Calculated properties

Cd3Sn3SSe5 (P3m1)
functional: DFT (PBE)
formation energy per atom: -0.41 eV per atom

LaLuO3 (#156)
functional: DFT (PBEsol)
formation energy per atom: -3.51 eV per atom

Pb2ZrTiO6 (#25)
functional: WC
remark: doubtful: it includes the strain energy of another functional's geometry
formation energy per atom: -2.44 eV per atom

K5NaSe3 (P-62m)
functional: vdW-DF-cx
formation energy per atom: -1.06 eV per atom

HfTiO4 (#119)
functional: DFT (PBE)
formation energy per atom: -3.31 eV per atom
expt.: HfTiO4 (orthorhombic alpha-PbO2 type, disordered, Pbcn): formation enthalpy -2034 kJ/mol (powder, 298 K, oxide-melt solution calorimetry with tabulated oxide enthalpies)

In2B2N3As (#187)
functional: r2SCAN meta-GGA
remark: doubtful: it includes the strain energy of another functional's geometry
formation energy per atom: 0.60 eV per atom

SnGe2Se3 (Immm)
functional: MS2
remark: doubtful: it includes the strain energy of another functional's geometry
formation energy per atom: -0.23 eV per atom

HgCl (#221)
functional: PBEsol+D3(BJ)
formation energy per atom: -0.23 eV per atom
expt.: Hg2Cl2 (I4/mmm): formation enthalpy -63.32 kcal/mol, or -0.6865 eV/atom (298.15 K)

AlSiGeNbO8 (#119)
functional: r2SCAN meta-GGA
formation energy per atom: -2.57 eV per atom

WMoS4 (#187)
functional: DFT-LDA
formation energy per atom: -1.06 eV per atom

Al6P5As (C222)
functional: r2SCAN meta-GGA
formation energy per atom: -0.73 eV per atom

SnSi2 (P3m1)
functional: DFT (PBE)
formation energy per atom: 0.17 eV per atom

Na3V4Au (#59)
functional: DFT (PBE)
formation energy per atom: 0.68 eV per atom

Pb3HfNb2O9 (Cmmm)
functional: DFT (PBEsol)
formation energy per atom: -2.21 eV per atom

Ca3F2Br4 (I4/mmm)
functional: DFT (PBEsol)
remark: doubtful: it includes the strain energy of another functional's geometry
formation energy per atom: -2.61 eV per atom

RuFe2Ni (P4/mmm)
functional: MACE-MPA-0 (machine-learned potential)
formation energy per atom: 0.12 eV per atom

Ga3P2As (#156)
functional: PET-OMAD-S (machine-learned potential)
formation energy per atom: -0.37 eV per atom

BaB2SnO6 (R-3)
functional: LAK
formation energy per atom: -2.70 eV per atom

Ti3Nb3Al2C4 (P-3m1)
functional: DFT (PBEsol)
formation energy per atom: -0.76 eV per atom

double perovskite MgPb2TeO6 (#225)
functional: MACE-MPA-0 (machine-learned potential)
formation energy per atom: -1.61 eV per atom

GeSb2SeTe3 (R3m)
functional: DFT (PBE)
remark: doubtful: it includes the strain energy of another functional's geometry
formation energy per atom: 0.00 eV per atom

In5AlN5P (#156)
functional: MACE-MPA-0 (machine-learned potential)
formation energy per atom: -0.11 eV per atom

InBNP (#160)
functional: DFT-LDA
remark: doubtful: it includes the strain energy of another functional's geometry
formation energy per atom: -0.31 eV per atom

K8Te3Se (#221)
functional: MACE-MPA-0+D3(BJ) (machine-learned potential)
formation energy per atom: -1.05 eV per atom

HfGeO4 (#113)
functional: r2SCAN meta-GGA
formation energy per atom: -2.80 eV per atom

MoCo2 (#227)
functional: r2SCAN+rVV10
remark: doubtful
formation energy per atom: 0.06 eV per atom

AgSbSe2 (#166)
functional: PET-MAD-S 1.6 (machine-learned potential)
formation energy per atom: -0.21 eV per atom
expt.: AgSbSe2 (Fm-3m): formation enthalpy -91 kJ/mol (298 K, EMF)

NbZrCN (#123)
functional: DFT (PBE)
formation energy per atom: -1.17 eV per atom

Fe2CoPt (Pmmm)
functional: PET-OMat-S (machine-learned potential)
formation energy per atom: -0.10 eV per atom

Heusler MnNi2Sn
functional: DFT (PBEsol)
formation energy per atom: -0.18 eV per atom
expt.: formation enthalpy -119 kJ/mol (give or take 0.03, by high-temperature direct reaction calorimetry)

PbCaTi2O6 (#121)
functional: SCAN
remark: doubtful: it includes the strain energy of another functional's geometry
formation energy per atom: -3.03 eV per atom

HfO2 (Pca21)
functional: SCAN
remark: doubtful: it includes the strain energy of another functional's geometry
formation energy per atom: -3.90 eV per atom
expt.: HfO2 (phase not stated): formation enthalpy -1118 kJ/mol (298 K)